monoclinic SnZnAsSb (Cc) was studied in r2SCAN, where its volume equals 28.3 Å³/atom. Within PBEsol, tetragonal Ru₂CaC₂ (I4/mmm) is found to have a volume of 13.9 Å³/atom. CoAg (P3m1) was studied in r2SCAN, where its volume equals 14.2 Å³/atom. Within r2SCAN, monoclinic Sn₃Au₃Ca (P2₁/m) is found to have a volume of 23.7 Å³/atom. Within HSE06, CsRbAg6Se4 (Cm) is found to have a volume of 26.4 Å³/atom. Within r2SCAN, monoclinic MoTi₃ZrC₄ (Cm) is found to have a volume of 11.9 Å³/atom. monoclinic PuK₂Cl₆ (C2/m) was studied in PET-OMat-S (machine-learned potential), where its volume equals 33.9 Å³/atom. Experimentally, PuK2Cl6 (C2/m) has a volume of 31.14 Å³/atom (diffraction). Within SevenNet-0 (machine-learned potential), Ni6Zn2C (P4/mmm) is found to have a volume of 11.0 Å³/atom. monoclinic Bi₄STe₄Se (Cm) was studied in GFN1-xTB (tight binding), where its volume equals 27.7 Å³/atom. monoclinic VTiHf₂Te₈ (C2/m) was studied in rev-vdW-DF2, where its volume equals 27.7 Å³/atom. Within EAM (force field), trigonal NiAl₈MoTa₂ (P3m1) is found to have a volume of 16.4 Å³/atom. Within PET-MAD-S 1.6+D3(BJ) (machine-learned potential), monoclinic In₂Te₄S (C2/m) is found to have a volume of 31.8 Å³/atom. trigonal SnGeTe₃ (P3̄1m) was studied in r2SCAN+rVV10, where its volume equals 31.8 Å³/atom. tetragonal Mg₂KCsSb₂ (P4mm) was studied in AM05, where its volume equals 34.8 Å³/atom. Nb2WMo6 (C2/m) was studied in PET-OMAD-S (machine-learned potential), where its volume equals 15.8 Å³/atom. Within SevenNet-0+D3(BJ) (machine-learned potential), triclinic Sr₈Si₃GeO₁₆ (P1) is found to have a volume of 14.3 Å³/atom.